How well do first-principles methods describe HgC4H10S2 (C2/c)?

Volume. Calculations give 10.72 Å³/atom with r²SCAN+D4 and 10.45 Å³/atom with r²SCAN+rVV10. Measurements give 11.49 Å³/atom (294 K, diffraction).